At the PW91 level, Ga<sub>3</sub>Al<sub>3</sub>As<sub>5</sub>Sb (P3m1) shows a calculated occupied-unoccupied gap of 0.000 eV.
According to PBEsol, V<sub>Pt</sub><sup>0</sup> (site 2 of 2) in ordered Ba<sub>0.5</sub>Sr<sub>0.5</sub>PtSb<sub>3</sub> (C2) (30-atom cell, chemical potentials of the pure elements) (remark: doubtful: it includes the strain energy of another functional's geometry) has a formation energy of 0.77 eV.
At the r²SCAN level, Mg<sub>Au</sub><sup>0</sup> in Mg<sub>6</sub>AuAg (P4/mmm) (supercell of 32 atoms) shows a mean density of states in a window of roughly ±0.4 eV centred on E<sub>F</sub> of 0.326 states/eV per atom.
According to PBE, Ga<sub>Al</sub><sup>0</sup> (next to 2 As and 2 P) in ordered Ga<sub>0.25</sub>Al<sub>0.75</sub>P<sub>0.25</sub>Sb<sub>0.25</sub>As<sub>0.5</sub> (Amm2) (supercell of 32 atoms) has a mean radial displacement of the defect's first coordination shell (positive outward) of 0.014 Å and a max. displacement of host atoms of 0.016 Å.
According to PET-MAD-S 1.6 (machine-learned potential), As<sub>B</sub><sup>0</sup> in zinc-blende BAs (B-rich environment, 54 atoms per supercell) has a formation energy of 2.25 eV.
According to MACE-MPA-0 (machine-learned potential), Zr<sub>2</sub>Nb<sub>3</sub>Si<sub>2</sub>N<sub>3</sub> (Cm) has a bulk modulus K of 170 GPa.
In the lab, ThTe2I2 (C2/m) shows a = 7.642, b = 14.336, c = 7.727 Å (diffraction, on the paper's own axes). At the r2SCAN+D3(BJ) level, ThTe2I2 (C2/m) shows a lattice constant a of 7.685 Å, a unit-cell edge length b of 14.43 Å, a cell parameter along the c axis of 7.788 Å, a mass per unit volume of 6.087 g/cc, a mean nearest-neighbor separation of 2.992 Å and a cell angle beta (conventional cell) of 110.6 degrees.
At the PBEsol level, Al<sub>3</sub>As<sub>2</sub>Sb (100) (Imm2) (d<sub>slab</sub> = 4.1 Å) shows an EA of 3.77 eV.
At the MACE-MPA-0 (machine-learned potential) level, O substituting for N in Li4NF (I41/a) (1 in 8) shows a substitutional energy of -3.32 eV.
According to PBEsol, ordered W<sub>0.5</sub>Mo<sub>0.5</sub>N (11-20) (P3m1) (d<sub>slab</sub> = 8.7 Å) has a mean nearest-neighbor separation of 1.981 Å, a film thickness t from the outermost nuclear positions of 7.590 Å and a shortest nearest-neighbor distance of 1.926 Å.
At the r²SCAN level, Lu substituting for Zr in tetragonal ZrOS (P4/nmm) (1 in 8) shows a lattice constant a of 3.620 Å, a cell parameter along the c axis of 6.381 Å, a ⟨d<sub>NN</sub>⟩ (dopant site, 4-fold coordination) of 2.261 Å and a change in cell volume per atom of 1.179 %.
At the PBEsol level, C38-type MnAlGe (100) (d<sub>slab</sub> = 9.6 Å) shows a mean nearest-neighbor separation of 2.476 Å, a film thickness t from the outermost nuclear positions of 8.019 Å and a shortest nearest-neighbor distance of 2.433 Å.
At the PET-OMAD-S (machine-learned potential) level, ordered PtGe<sub>0.5</sub>Si<sub>0.5</sub> (100) (Pmn2<sub>1</sub>) (d<sub>slab</sub> = 5.5 Å) shows a surface energy of 1.51 J/m2.
At the r²SCAN level, a neutral As-on-Al antisite (site 4 of 4) in Ga2Al4PAs5 (Cm) (36-atom cell, from the pure elements) (remark: doubtful: it includes the strain energy of another functional's geometry) shows a formation energy of 2.78 eV.
At the PBEsol level, a neutral Cu interstitial in SiO2 (Pna21) (24-atom cell, Si-rich) (remark: doubtful: it includes the strain energy of another functional's geometry) shows a formation energy of 3.97 eV.
At the PBEsol level, N substituting for O in a sheet of CdH2O2 (1 in 14) shows a substitutional energy of 4.49 eV.